Computed values

β-FeSO4
functional: r2SCAN+D3
remark: D3 may have made this false; in its own antiferromagnetic order
magnetic moment: 0.00 μB/atom

monoclinic CuF2
functional: HSEsol
remark: in its own antiferromagnetic order
magnetic moment: 0.00 μB/atom

Li3NiCoMnO6 (C2)
functional: revPBE+D3
remark: in its own antiferromagnetic order
magnetic moment: 0.00 μB/atom

rhombohedral Ni3S2
functional: rVV10
magnetic moment: 0.00 μB/atom

UB4 (P4/mbm)
functional: PBE0
magnetic moment: 0.47 μB/atom

FeO (Fm-3m)
functional: r²SCAN
magnetic moment: 2.00 μB/atom

C15 YFe2
functional: PBEsol
magnetic moment: 0.95 μB/atom
experiment: saturation moment per atom = 0.967 μB (0 K)

rutile MnF2 (P42/mnm)
functional: rVV10
remark: in its own antiferromagnetic order
magnetic moment: 0.00 μB/atom

BaV6O11 (P63/mmc)
functional: r2SCAN+U
magnetic moment: 0.56 μB/atom

MnPSe3 (R-3)
functional: PBE0
remark: in its own antiferromagnetic order
magnetic moment: 0.00 μB/atom

Ba2CoWO6 (Fm-3m)
functional: HSEsol
magnetic moment: 0.30 μB/atom
experiment: saturation moment per atom = 0.21 μB (in a saturating field, 1.6 K, pulsed-field magnetization)

CuAl2O4 spinel
functional: optB86b-vdW
magnetic moment: 0.14 μB/atom